Q: What does r2SCAN+rVV10 give for IrGa₁₅Bi₈P₈ in C2, No. 5?
A: The magnetic moment is 0.0 μB per atom.

Task: estimate the HSE06 result for Li₃SbS₄ in Pmn2₁, No. 31.
Answer: calculated direct gap Eg^dir 3.48 eV, calculated Eg (with SOC) 3.40 eV, volumetric mass density 2.56 g/cm^3 and signed distance to the hull of all other phases (positive above) -34 meV per atom

Task: estimate the r²SCAN result for a neutral Ca vacancy in Ca3Pt2Ga2 in Pbcm.
Answer: vacancy-induced change in total magnetic moment 0.00 μ_B

Task: estimate the r²SCAN result for Sr₃Sc₂O₅Br₂ in I4/mmm, No. 139.
Answer: volumetric mass density 4.59 g/cm^3, signed distance to the hull of all other phases (positive above) 1 meV per atom and atomization energy per atom 5.78 eV/atom

Task: estimate the HSE06 result for In11TiW12O48 in Cmmm.
Answer: atomic volume 12 A^3/atom

Q: What does r²SCAN give for Ga₄Al₂O₉ in P-3c1, No. 165?
A: The elongation of the Wulff polyhedron is 1, the flatness of the Wulff polyhedron is 1.31, the area-averaged γ of the equilibrium crystal shape (ECS) is 1.55 J m⁻² and the energy of formation of a 5 nm nanocrystal is -2.349 eV/atom.

Q: What does r2SCAN+rVV10 give for Ca₂Rh in Fm-3m, No. 225?
A: The E_form is -0.2 eV/atom.

Q: What does an estimate of Ce³⁺'s light (PBEsol ΔSCF and a learned potential's force constants, scaled to measurement) give for Ba₂Si₃O₈ in P2₁, No. 4?
A: The estimated photon energy of 5d → 4f emission from trivalent cerium is 3.72 eV.

Task: estimate the HSE06 result for jeppeite (K₂Ti₆O₁₃) in C2/m, No. 12.
Answer: calculated direct gap Eg^dir 4.62 eV, volumetric mass density 3.59 g/cm^3 and signed distance to the hull of all other phases (positive above) -17 meV per atom
When K2Ti6O13 (C2/m) is measured, the band gap is 3.5 eV (powder) and the density is 3.3 g/cm³ (single crystal, 298 K).

Task: estimate the r²SCAN result for Mg₄Rh₇As₆ in Im-3m, No. 229.
Answer: calculated band gap Eg 0.0 eV

Task: estimate the r²SCAN result for the (100) orthorhombic GdScO₃ surface.
Answer: surface energy γ 1.4 J m⁻²

Task: estimate the r²SCAN result for ordered Hf₀.₅Zr₀.₅C in P4/nmm, No. 129.
Answer: incompressibility 238 GPa

Q: What does r²SCAN give for SmIr₂B₂ in Fddd, No. 70?
A: The E_form is -0.8 eV/atom.

Task: estimate the r²SCAN result for ZrTi2O6 in P1.
Answer: atomic volume 11 A^3/atom

Task: estimate the r²SCAN result for BaPt2Al in Pmmn.
Answer: volumetric mass density 9.68 g/cm^3, signed distance to the hull of all other phases (positive above) 17 meV per atom, atomization energy per atom 5.23 eV/atom and N(EF) 0.36 per eV per atom

Q: What does r²SCAN give for the (001) Sr₃Ni₂Ga₃ surface in C2/m, No. 12?
A: The r2SCAN E_ads(H₂O, molecular) is -0.99 eV.

Task: estimate the r2SCANh result for La24Ga7TiO48 in Cm.
Answer: volumetric mass density 6.10 g/cm^3 and signed distance to the hull of all other phases (positive above) 17 meV per atom

Q: What does r²SCAN give for beta-MoSi2 in P6222?
A: The magnetic moment is 0.0 μB per atom.

Q: What does r²SCAN give for the (331) rock-salt ZnS surface in Fm-3m, No. 225 (remark: perhaps lowered by a distortion)?
A: The surface energy γ is 0.3 J m⁻².

Q: What does r2SCAN for the defects, against the other code's G0W0 band edges give for Sr₃Ga₂O₆ in I4/mmm, No. 139?
A: The p-type pinning level above the G0W0 valence band edge is 1.36 eV and the n-type Fermi-level limit below the G₀W₀ conduction band edge is -0.04 eV.

Q: What does r²SCAN give for the (210) surface of La3MgN in Pm-3m?
A: The work function φ is 2.6 eV.

Task: estimate the r2SCAN+rVV10 result for Ba₂Cd₆In in P-3m1, No. 164.
Answer: elongation of the Wulff polyhedron 1.19, flatness of the Wulff polyhedron 1, proportion of the equilibrium particle surface occupied by the dominant facet type 39 %, area-averaged γ of the equilibrium crystal shape (ECS) 0.67 J m⁻², energy of formation of a 5 nm nanocrystal -0.182 eV/atom and Wulff crystal sphericity 0.95

Q: What does r²SCAN give for the (101) surface of CaAu2Si in Pnma?
A: The surface energy γ is 0.8 J m⁻².

Task: estimate the r2SCAN+rVV10 result for Nd₂PdSb₄ in P-4m2, No. 115 (remark: 4f moments left out).
Answer: magnetic moment 0.0 μB per atom

Q: What does r²SCAN give for LaInS₃ in Pnma, No. 62?
A: The volumetric mass density is 5.22 g/cm^3, the signed distance to the hull of all other phases (positive above) is 20 meV per atom and the atomization energy per atom is 4.66 eV/atom.
In the lab, LaInS3 (orthorhombic, Pbam) shows a density of 4.73 g/cm³ (directly measured density).

Q: What does r2SCAN+rVV10 give for Zr₇O₁₁N₂ in P1, No. 1?
A: The modulus of elasticity in shear is 97 GPa and the Young's modulus (Y) is 253 GPa.

Q: What does r2SCAN+rVV10 give for Zr₁₅N₁₆ in P-1, No. 2?
A: The elongation of the Wulff polyhedron is 1, the flatness of the Wulff polyhedron is 1.02, the proportion of the equilibrium particle surface occupied by the dominant facet type is 32.9 %, the area-averaged γ of the equilibrium crystal shape (ECS) is 1.83 J m⁻², the energy of formation of a 5 nm nanocrystal is -1.783 eV/atom and the Wulff crystal sphericity is 0.82.

Task: estimate the r²SCAN result for a neutral O vacancy (VO) in lakargiite (CaZrO₃) (O-rich).
Answer: formation energy E_f 7.2 eV

Task: estimate the r²SCAN result for Ti₃IrN in Imma, No. 74 (face: (1 2 1)).
Answer: surface energy γ of the (121) face with its energetically favored termination 2.35 J m⁻² and electron work function ϕ of the (121) facet in its energetically favoured termination 2.85 eV

Task: estimate the r²SCAN result for the (100) Th₄Ru₇Sb₆ surface in Im-3m, No. 229.
Answer: work function φ 2.8 eV

Task: estimate the HSE06 result for Sr4PdO6 in R-3c.
Answer: calculated direct gap Eg^dir 3.32 eV and calculated Eg (with SOC) 3.32 eV

Q: What does PBEsol give for rock-salt BaO in Fm-3m, No. 225?
A: The modulus of elasticity in shear is 38 GPa and the Young's modulus (Y) is 97 GPa.
As measured, BaO (Fm-3m) has a shear modulus of 35.4 GPa.